First-principles data

formula & symmetry & system & observed & method & remark & result \\
\hline
Ge1 Ni2 Pd2 Si3 & Pm & - & - & PBEsol & - & enthalpy of formation -0.51 eV/atom \\
PbO & Cmc21 & on the lattice of SnO & - & LDA & - & conduction-band effective mass 0.26 mₑ \\
Nb1 Ta1 W2 & C2/m & C2/m atomic arrangement with 44% mixed pairs & - & optB88-vdW & - & volume per atom 16.9 Å^3/atom \\
Mg4CdNiO6 & P2/m & - & - & LDA & - & enthalpy of formation -2.31 eV/atom \\
La1 Pt2 Si2 & P4/nmm & - & - & CHGNet 0.3.0 (machine-learned potential) & - & volume per atom 18.5 Å^3/atom \\
Co1 Ru1 & P$\bar{3}$m1 & same cell size and shape as RuRh & - & PBE & - & calculated bandgap 0.00 eV \\
As2 Ca1 Pd2 & I4/mmm & - & band gap 0 eV (a metal, no gap) & LDA & - & calculated bandgap 0.00 eV \\
Ag1 Br2 K1 & P$\bar{3}$m1 & at 1 gigapascals & - & PBE+D3(BJ) & - & calculated smallest direct gap 2.230 eV \\
Ge1 Mg1 O4 Zn1 & I2$_1$2$_1$2$_1$ & uniaxial strain ∥ [010]: +2.4% & - & PBE & - & E$_{strained}$ − E$_{unstrained}$ 1.138 meV per atom; applied uniaxial stress (σ > 0 for tension) 1.335 GPa \\
RbCr2F7 & P2/m & - & - & PBE+U & - & volume per atom 16.9 Å^3/atom \\
Ge3 Si1 & P$\bar{4}$m2 & - & - & vdW-DF & - & enthalpy of formation 0.03 eV/atom \\
Ta1 W2 & I4/mmm & - & - & PBE & - & Θ$_D$ (elastic) 333.7 K \\
ilmenite-type magnesium metagermanate & - & - & MgGeO3 (Pbca): optical gap 5.68 eV (polycrystal, 295 K, diffuse reflectance) & HSE06 & - & calculated bandgap 5.44 eV \\
Ag2 Cu3 Ni1 Sn2 & Pm & uniaxially strained by +3% along [001], zero transverse strain & - & PBEsol & - & density of states within about 0.2 eV of the Fermi energy 0.368 states/eV per atom; E$_{strained}$ − E$_{unstrained}$ 6.945 meV per atom; applied uniaxial stress (σ > 0 for tension) 4.765 GPa \\
phosphorus trioxide & P$\bar{3}$m1 & - & - & PBEsol & doubtful & cell length c 6.649 Å \\
hexagonal InGaO3 & P63/mmc & +3% uniaxial strain along [0001], other dimensions held & unstrained InGaO3 (β-Ga2O3 type, C2/m): band gap 3.3 eV (approximate) & PBEsol & - & calculated smallest direct gap 1.498 eV \\